Compound	Space group	Case	Method	Remark	Calculated band gap E_g [eV]	experiment
As1 Sb1 Sn1 Zn1(010)	#9	8.6 Å film	DFT (PBEsol)	-	0.28	-
Ti-Nb-Co compound TiNb₅Co₆	#71	-	BEEF-vdW	-	0.00	-
zircon-type HfSiO₄	-	-	hybrid DFT (HSE06)	-	7.24	HfSiO4 (amorphous): band gap = 6.0 eV
Fr₂Na₃I₅ (francium sodium iodide)	#12	(010) face, 4.9 Å film	DFT (r2SCAN)	-	4.24	-
ZrIn3	I4/mmm	(100) surface, 8.4 Å film	DFT (PBEsol)	-	0.00	-
Y3Sc7	C2/m	(010) surface, 4.7 Å film	hybrid DFT (HSE06)	-	0.00	-
Sc3SnO	P4/mbm	(101) surface, 12.7 Å film	BEEF-vdW	-	0.00	-
Hg4S3Se	Pm	-	HISS	-	0.68	-
Cr₄InAlC₂ (chromium indium aluminum carbide)	#187	-	PBEsol+DMFT	-	0.00	-
TiFe2Ga	Fm-3m	(110) surface, 6.1 Å film	PBEsol+DMFT	-	0.00	-
ScTeI	P3m1	sheet, 4 layers	r2SCAN+D3(BJ)	doubtful: the gap is so narrow that the bands may be crossed or inverted	0.02	-
La3Ni2Ge2	Immm	(010) surface, 8.6 Å film	r2SCAN+rVV10	-	0.00	-
As1 Fr1 Na2 S4	#121	-	DFT (r2SCAN)	-	2.44	-
Br1 O2 U1	#63	atomically thin sheet, 1 layer	LDA+U+SOC	doubtful: differences from other cells or methods may come from unequal k-meshes, smearings or other settings	1.65	-
HgPbO₃ (mercury lead oxide)	#148	(112̄0) face, 5.8 Å film	hybrid DFT (HSE06)	-	1.92	-
Sn4PSe3	I4/mmm	(100) surface, 14.5 Å film	HISS	-	0.00	-
W-Ta-Mo-Ru compound WTaMoRu₅	#8	-	hybrid DFT (HSE06)	-	0.00	-
LaRuAsO	P4/nmm	(100) surface, 8.2 Å film	DFT (LDA)	-	0.00	-
AuAlSe₂ (gold aluminum selenide)	#122	-	hybrid DFT (HSE06)	-	1.21	-
SmCo₂Ge₂ (samarium cobalt germanide)	#139	-	hybrid DFT (HSE06)	-	0.00	-
LaSnSe	I4/mmm	(100) surface, 8.4 Å film	DFT (r2SCAN)	-	0.00	-
MnMoP₂ (manganese molybdenum phosphide)	#194	-	hybrid DFT (HSE06)	-	0.00	-
Nb-Ni compound NbNi₈	-	(100)-cut slab, about 11 Å thick ({110} on the underlying cubic axes), with Pd for the outermost Ni	HSEsol	-	0.00	-
YPd₂Si₂ (yttrium palladium silicide)	#139	(100) face, 12.3 Å film	hybrid DFT (HSE06)	-	0.00	bulk YPd2Si2 (I4/mmm): band gap = 0 eV (a metal, no gap)
ZrIr2Zn	Fm-3m	(110) surface, 6.6 Å film	DFT (PBEsol)	-	0.00	-
As1 Be1 H1 Sr1	#156	-	hybrid DFT (HSE06)	-	2.17	-
VWGe4	P4/mmm	(110) surface, 9.3 Å film	r2SCAN+rVV10	-	0.00	-
Ta4Pt	I4/m	(100) surface, 3.5 Å film	r2SCAN+D3(BJ)+SOC	-	0.00	-
Mg2CoSn	P63/mmc	(11-20) surface, 8.8 Å film	N12	-	0.00	-
Cd1 Hg4 S4 Se1	#1	-	DFT (LDA)	-	0.00	-
ScInMnSe3	Cmcm	(110) surface, 11.1 Å film	hybrid DFT (HSE06)	not the ground state; doubtful	0.69	-
Lu-Au-In compound Lu₂Au₂In	#127	(100) face, 3.9 Å film	hybrid DFT (HSE06)	-	0.00	-